Computed values

Hg4Sn2S3Te3 [P3m1] / PET-MAD-S 1.6 (machine-learned potential) / volume 25.7 A^3/atom
Hf2Ni3CuGa2 [P3m1], -0.75% uniaxial strain along [0001] / PBEsol / volume 14.0 A^3/atom
LiVPtCd [F-43m] / r2SCAN / volume 14.9 A^3/atom
strontium zirconate (SrZrO3) [Pnma], under biaxial strain of +2% in the (100) plane / rigid-ion Morse (force field) / volume 14.4 A^3/atom; vs measured: unstrained SrZrO3 (Pnma): volume 13.79 Å³/atom (diffraction)
NaCl-type tin selenide, under biaxial strain of +0.75% in the (111) plane / CHGNet 0.3.0 (machine-learned potential) / volume 27.9 A^3/atom; vs measured: unstrained SnSe (Fm-3m): volume 27.27 Å³/atom (diffraction)
Bi2Y2Te3S3 [Pm] / r2SCAN+D3(BJ) / volume 30.1 A^3/atom
In3B2As5 [Imm2], under biaxial strain of +1.5% in the (100) plane / PBEsol / volume 21.8 A^3/atom
VTa2NiSi4 [Pmm2], P = 3 GPa / PBEsol / volume 13.7 A^3/atom